We ran PW91 on ScIn2GaO6 in R3 and found that its volume is 12 A^3/atom. When Tl2TiF6 in P-3m1 is calculated with DFT (PBEsol), the volume is 16 A^3/atom. We ran rigid-ion Morse (force field) on ZrSnSiGeO8 in Pmmm and found that its volume is 11 A^3/atom. When Ta2NbSi6 in C222 is calculated with PET-OMAD-S (machine-learned potential), the volume is 14 A^3/atom. We ran PET-OMAD-S+D3(BJ) (machine-learned potential) on GaInO3 in R3c and found that its volume is 11 A^3/atom. Experiment gives GaInO3 (P63/mmc) a volume of 11.42 Å³/atom (diffraction). When Fe2Ni3 in Immm is calculated with MACE-MPA-0 (machine-learned potential), the volume is 11 A^3/atom. We ran DFT (PBE) on PtAuIn4 in R-3m and found that its volume is 24 A^3/atom. We ran DFT (PBEsol) on La2Zr2O7 pyrochlore and found that its volume is 14 A^3/atom. When it is measured, the volume is 14.26 Å³/atom (diffraction). We ran DFT (PBEsol) on SnSi2Ge3 in P3m1 and found that its volume is 24 A^3/atom. When Cu2Al3 in C2/m is calculated with DFT (PBEsol), the volume is 14 A^3/atom. When NaCl-type SnSe is calculated with DFT (PBEsol), the volume is 26 A^3/atom. Experimentally, SnSe (Fm-3m) has a volume of 27.27 Å³/atom (diffraction). When AgBiTeCl2 in Cmcm is calculated with SevenNet-l3i5+D3(BJ) (machine-learned potential), the volume is 28 A^3/atom. When Mg3I5Cl in P31m is calculated with rev-vdW-DF2, the volume is 33 A^3/atom. We ran PET-OMAD-S (machine-learned potential) on Li2ICl in P4/mmm and found that its volume is 22 A^3/atom. We ran DFT (PBEsol) on KLi3PbO4 in P-1 and found that its volume is 12 A^3/atom. Measurements on it find a volume of 12.34 Å³/atom (diffraction). We ran DFT (PBEsol) on HfTiO4 in C2 and found that its volume is 13 A^3/atom.